Calculated properties

Compound; Symmetry; System; Theory; Remark; Mean atomic volume [Å3/atom]; experiment
Hg2BiCl; R3m; -; MACE-MPA-0 (machine-learned potential); -; 36.8; -
HfGe₂SiO₈; Cmmm, no. 65; -; r2SCAN meta-GGA; -; 9.7; -
ordered Mg₀.₂₅Cd₀.₅Hg₀.₂₅Te; Cm, no. 8; uniaxial [001] strain of +1.2%; GGA-PBEsol; -; 34.0; -
Cu₂CsCl₃; Cmcm, no. 63; -; SevenNet-0+D3(BJ) (machine-learned potential); doubtful: it relaxed to a cell whose proportions differ from the given one's by over 8%; 24.8; volume = 26.35 Å³/atom (diffraction)